When La2ScAlO6 (P4/mmm) is calculated with GGA-PBE (remark: without LO-TO splitting), the highest phonon wavenumber at q = 0 (without LO–TO splitting) is 721 cm-1.
When AlAsBN (P-6m2, No. 187) is calculated with PET-MAD-S 1.6+D3(BJ) (machine-learned potential), the Hill-averaged shear modulus G_H is 42.25 GPa, the isotropic Young's modulus in the Voigt–Reuss–Hill (VRH) scheme is 107.3 GPa, the elastic tensor component C11 is 410.1 GPa, the elastic tensor component C12 is 145.8 GPa, the elastic tensor component C13 is 1.08 GPa and the elastic tensor component C33 is 31.32 GPa.
We ran GGA-PBEsol on AlInO6Sc2 (R3, No. 146) and found that its electron effective mass is 0.49 m₀.
When CrN3TiV (P3m1, No. 156) is calculated with PET-OMat-S (machine-learned potential), the formation energy per atom is -1.08 eV per atom.
When NbO4V (Cmmm, No. 65) (-1% biaxial strain in the (100) plane) is calculated with GGA-PBE, the mean density of states in a window of roughly ±0.2 eV centred on E_F is 0.535 states/eV per atom, the spin polarization around the Fermi energy is 82.92 %, the largest atomic spin magnetic moment is 1.547 μB, the ΔE vs. the undeformed cell is 3.663 meV per atom and the mean in-plane stress (negative in compression) is -4.971 GPa.
We ran DFT-LDA on 1T-tantalum disulfide and found that its average volume per atom is 17.8 Å³ per atom. Experimentally, TaS2 (Fmm2) has a volume of 35.06 Å³/atom (diffraction).
We ran PBE+U on AgNiMnO4 (Imma) and found that its average volume per atom is 11.6 Å³ per atom.
We ran PET-OMat-S (machine-learned potential) on AgCu2Sn (Pmm2, No. 25) (remark: without LO-TO splitting) and found that its highest phonon wavenumber at q = 0 (without LO–TO splitting) is 185 cm-1.
When Nb2MoRu9 (P4/mmm) (at 2 GPa) is calculated with WC, the mean density of states in a window of roughly ±0.4 eV centred on E_F is 1.030 states/eV per atom.
We ran GW (G0W0@PBE) on cuprite cuprous oxide (+1.5% uniaxial strain along [111]) and found that its calculated bandgap energy is 1.22 eV. As measured, unstrained Cu2O (Pn-3m) has a band gap of 2.17 eV (300 K, direct).
We ran GGA-PBE on a two-dimensional crystal of ordered ZrS0.5Se1.5 and found that its calculated bandgap energy is 0.54 eV.
We ran HSE03 on ordered Sc0.5In0.5N (R-3m, No. 166) (-1.5% uniaxial strain along [0001]) and found that its calculated E_g^dir is 3.607 eV.
When HfNbSi4Ti2 (Pmm2, No. 25) (at 12 GPa) is calculated with GGA-PBE, the longest center-to-vertex distance in the Ti coordination polyhedron is 2.880 Å and the ΔV/V is -7.804 %.
We ran GGA-PBE on TiW (Cmmm) (-3% biaxial strain in the (001) plane) and found that its mean density of states in a window of roughly ±0.2 eV centred on E_F is 1.459 states/eV per atom, its average Fermi velocity is 3.919 10⁵ m/s, its ΔE vs. the undeformed cell is 30.77 meV per atom and its mean in-plane stress (negative in compression) is -10.63 GPa.
When vanadium dioxide(R) (spins alternating (001) planes) is calculated with DFT-LDA (remark: doubtful: it includes the strain energy of another functional's geometry), the energy relative to the ferromagnetically initialized configuration is 21.05 meV per V atom.
We ran GGA-PBEsol on HfO6Zr5 (P-6, No. 174) (on the lattice of HfTi5O6) and found that its mean density of states in a window of roughly ±0.4 eV centred on E_F is 0.079 states/eV per atom.